DFT results

Formula  Space group  Case  lab value  Theory  Remark  Result
Nb3VSe4Te4  P3m1, trigonal  biaxially strained by +3% in the (10-10) plane  -  PBE+D3(BJ)  doubtful  density of states N(E) averaged over approximately EF ± 0.4 eV 0.721 states/eV per atom; near-EF spin polarization -3.27 %
ZrSiC2  R3m, rhombohedral  under biaxial strain of +4.5% in the (0001) plane, other dimensions fixed  -  PBE0  -  calculated lowest direct bandgap 2.630 eV
C  Fd-3m  -  density 3.51 g/cm³ (diamond, 298 K, type I), a = 3.57 Å (cubic, 298 K)  DFT (r2SCAN)  -  density 3.527 g cm⁻³; average nearest-neighbour interatomic distance 1.543 Å; cell parameter a 3.563 Å; mean C-site bond distance (CN = 4) 1.543 Å
HfTiO4  I-4m2, tetragonal  -  -  DFT-PBE  -  volume per atom 12.9 Å³ per atom
MnVN2Br2  P-6m2, hexagonal  -  -  rev-vdW-DF2  -  volume per atom 17.2 Å³ per atom
wurtzite InAs  P6_3mc, hexagonal  -  -  PET-OMat-S+D3(BJ) (machine-learned potential)  -  frequency of the lowest Γ-point optical mode (negative values denote imaginary frequencies) 36.36 cm⁻¹
IrPtNi2Si4  Pm, monoclinic  -  -  DFT-PBEsol  -  density of states N(E) averaged over approximately EF ± 0.2 eV 0.268 states/eV per atom
Ca3In  Fm-3m, cubic  biaxially strained by +1.5% in the (111) plane  -  DFT-PBEsol  -  volume per atom 32.0 Å³ per atom
Sn2SbNbO6  Pmm2, orthorhombic  -  -  DFT-PBEsol  -  density of states N(E) averaged over approximately EF ± 0.2 eV 0.242 states/eV per atom
rutile GeO2  P4_2/mnm, tetragonal  biaxially strained by +2.25% in the (110) plane  unstrained GeO2 (rutile, P42/mnm): band gap 4.68 eV (10 K, optical absorption)  GW (G0W0@PBE)  -  calculated band-gap energy 2.25 eV
VCuI2F  C2/m, monoclinic  -  -  DFT (r2SCAN)  -  maximum atom-resolved spin moment 2.072 μB
wurtzite BeSe  -  biaxially strained by -1.5% in the (0001) plane  unstrained BeSe (F-43m): band gap 4.0 eV  GW (G0W0@PBE)  -  calculated band-gap energy 4.19 eV
BN  Fmm2  -2.4% uniaxial strain along [100]  -  r²SCAN+rVV10  -  mh* (harmonic average over directions) 0.914 m₀; E_strained − E_unstrained 14.75 meV per atom; uniaxial stress (+ tensile, − compressive) -22.26 GPa
TiRuTe  F-43m, cubic  biaxially strained by +4.5% in the (111) plane  -  rSCAN  -  mh* (harmonic average over directions) 0.550 m₀; E_strained − E_unstrained 51.16 meV per atom; mean biaxial stress (tension positive) 8.985 GPa
Mn2AsPO8  Pc, monoclinic  -  -  PBE+U  -  ΔEf -2.03 eV atom⁻¹
AuYO2  P4mm  on the lattice of AuInO2  -  rev-vdW-DF2  -  density of states N(E) averaged over approximately EF ± 0.2 eV 0.408 states/eV per atom; mean Fermi velocity ⟨vF⟩ 2.249 10⁵ m/s
YNbO4  P-4m2, tetragonal  -  YNbO4 (monoclinic fergusonite, C2/c): band gap 4.56 eV (powder, 300 K, diffuse reflectance)  HSE06@PBE  -  calculated lowest direct bandgap 4.135 eV
fergusonite YTaO4  C2/c, monoclinic  -  optical gap 5.0 eV (single crystal, absorption edge from Tauc plots of polarized transmittance)  AM05  -  calculated lowest direct bandgap 4.092 eV
Sc2GaN3  C2/m, monoclinic  -  -  PET-OMat-S (machine-learned potential)  -  volume per atom 11.0 Å³ per atom
Zr3Mo3GaSn  R3, rhombohedral  pressurized to 6 GPa  -  DFT-PBEsol  -  volume per atom 17.3 Å³ per atom
ScBN2  P-6m2, hexagonal  lattice parameters set to AlBN2 values  -  DFT (r2SCAN)  doubtful  density of states N(E) averaged over approximately EF ± 0.2 eV 0.087 states/eV per atom
Rb  P1  -  Rb (bcc, Im-3m): density 1532 kg/m³ (293 K)  DFT-PBE  -  density 1.558 g cm⁻³; average nearest-neighbour interatomic distance 4.890 Å; cell parameter a 8.315 Å; unit-cell parameter b 8.319 Å; lattice parameter c 11.84 Å; shortest Rb nearest-neighbor distance 4.874 Å
Ge2BiGaTe5  P3m1  -3% biaxial strain in the (0001) plane  -  rev-vdW-DF2  -  cell parameter a 4.092 Å; lattice parameter c 17.45 Å; density 6.970 g cm⁻³; average nearest-neighbour interatomic distance 2.911 Å; minimum first-shell distance around Ga 2.746 Å; distance from gallium to the furthest atom in its first coordination sphere 3.057 Å
SnWS4  P-6m2, hexagonal  -  -  rev-vdW-DF2  -  ΔEf -0.48 eV atom⁻¹
HfMoSi  Pnma, orthorhombic  -  -  DFT (r2SCAN)  -  density of states N(E) averaged over approximately EF ± 0.4 eV 0.399 states/eV per atom
Be3ZnO4  I-42m, tetragonal  -  -  DFT-PBEsol  -  frequency of the lowest Γ-point optical mode (negative values denote imaginary frequencies) 244.2 cm⁻¹; average ε∞ 3.479; mean long-wavelength refractive index 1.865; birefringence Δn (ne − no) -0.005
SnSSe  -  freestanding sheet  -  DFT-PBE  doubtful  electron affinity 5.12 eV
MgIn3  P4/mmm  started as Cmmm  -  DFT-PBE  -  density of states N(E) averaged over approximately EF ± 0.2 eV 0.468 states/eV per atom; isotropic shear modulus μ (Hill approximation) 10.28 GPa; Hill Young's modulus EH 28.16 GPa; elastic tensor component C11 53.27 GPa; elastic tensor component C12 25.54 GPa; elastic tensor component C13 28.65 GPa
TiPtSi  Pnma  +2% biaxial strain in the (010) plane  TiPtSi (Pnma): a = 6.335, b = 3.801, c = 7.336 Å (powder XRD, on the paper's own axes)  DFT-PBEsol  -  cell parameter a 6.428 Å; unit-cell parameter b 3.705 Å; lattice parameter c 7.472 Å; density 10.12 g cm⁻³; average nearest-neighbour interatomic distance 2.484 Å; minimum first-shell distance around Si 2.407 Å
Cd3SSeTe  P3m1, trigonal  -  -  PBE+D3  -  volume per atom 29.5 Å³ per atom
Ba2LaRuO6  P-1, triclinic  uniaxial strain ε = +1% along [100]  -  WC  -  net magnetic moment μ 0.30 Bohr magnetons per atom
Pd4SiGe3  Pm, monoclinic  -  -  DFT-PBE  -  density of states N(E) averaged over approximately EF ± 0.2 eV 0.310 states/eV per atom